Within r²SCAN, a lead substitutional on hafnium in ordered Hf₀.₅Zr₀.₅N (#187) (sublattice concentration 1/9) is found to have an a of 3.191 Å, a c lattice constant of 5.478 Å, a mean distance between the dopant and its 6 nearest neighbours of 2.501 Å and a volume change per atom of 2.471 %. AlTi₄C₃ (#194) was studied in r²SCAN, where its a equals 3.073 Å and its c lattice constant equals 23.57 Å. Within r²SCAN, Co substituting for Cu (9-fold site) in SrNi4Cu8 (I4/mmm) (6.25% Co) is found to have an a of 8.415 Å, a c lattice constant of 4.733 Å, a mean distance between the dopant and its 9 nearest neighbours of 2.537 Å and a volume change per atom of -0.062 %. A lead substitutional on indium (site 2 of 2) in Al₄In₂N₅As (#156) (sublattice concentration 1/8) was studied in GGA-PBEsol, where its a equals 3.354 Å, its c lattice constant equals 17.14 Å, its mean distance between the dopant and its 4 nearest neighbours equals 2.319 Å and its volume change per atom equals 0.950 %. An indium substitutional on germanium in germanium dioxide (#40) (sublattice concentration 1/12) was studied in HSE06, where its a equals 8.760 Å, its b-axis lattice constant equals 9.214 Å, its c lattice constant equals 5.167 Å, its mean distance between the dopant and its 4 nearest neighbours equals 2.052 Å and its volume change per atom equals 3.550 %. Within r²SCAN, TaTi₂Ge (#123) is found to have an a of 3.342 Å and a c lattice constant of 5.854 Å. Within r²SCAN, a lead substitutional on tin in dolomite-type BaB₂SnO₆ (sublattice concentration 1/4) is found to have an a of 5.063 Å, a c lattice constant of 17.76 Å, a mean distance between the dopant and its 6 nearest neighbours of 2.155 Å and a volume change per atom of 1.611 %. A molybdenum substitutional on manganese in Pt₂MnMg (#123) (sublattice concentration 1/8) was studied in GGA-PBEsol (remark: not the ground state), where its a equals 4.096 Å, its c lattice constant equals 3.549 Å, its mean distance between the dopant and its 12 nearest neighbours equals 2.781 Å and its volume change per atom equals 0.549 %. Within r²SCAN, a tin substitutional on gallium (site 8 of 8) in ordered GaAs₀.₇₅Sb₀.₂₅ (#1) (sublattice concentration 1/16) is found to have an a of 4.115 Å, a b-axis lattice constant of 7.150 Å, a c lattice constant of 14.08 Å, a mean distance between the dopant and its 4 nearest neighbours of 2.672 Å and a volume change per atom of 2.292 %. Within r²SCAN, a palladium substitutional on nickel in NiRu₂Mo (#123) (sublattice concentration 1/8) is found to have an a of 3.821 Å, a c lattice constant of 3.658 Å, a mean distance between the dopant and its 12 nearest neighbours of 2.700 Å and a volume change per atom of 0.969 %. Within GGA-PBEsol, Rb2BaO2 (C2/m) is found to have an a of 6.884 Å, a b-axis lattice constant of 3.976 Å and a c lattice constant of 10.29 Å. Ag₃BrI₂ (#8) was studied in r²SCAN, where its a equals 7.884 Å, its b-axis lattice constant equals 13.77 Å and its c lattice constant equals 4.596 Å. Within r²SCAN, Cu₂GeS₂Te (#44) is found to have an a of 3.933 Å, a b-axis lattice constant of 11.46 Å and a c lattice constant of 5.551 Å. parkerite-type Bi₂Rh₃Se₂ was studied in r²SCAN, where its a equals 11.46 Å, its b-axis lattice constant equals 8.409 Å and its c lattice constant equals 8.358 Å. When Bi2Rh3Se2 (C2/m) is measured, a = 11.413, b = 8.368 Å (295 K, synchrotron powder X-ray diffraction, on the paper's own axes). Within r²SCAN, Sb substituting for Ru in layered perovskite Sr2RuO4 (I4/mmm) (1 in 5) is found to have an a of 3.892 Å, a c lattice constant of 12.74 Å, a mean distance between the dopant and its 6 nearest neighbours of 1.959 Å and a volume change per atom of 1.716 %. 6H-BaRuO3 (P63/mmc) was studied in r²SCAN, where its a equals 5.720 Å and its c lattice constant equals 14.01 Å. In experiments on BaRuO3 (P63/mmc), a = 5.713, c = 14.05 Å (6H perovskite).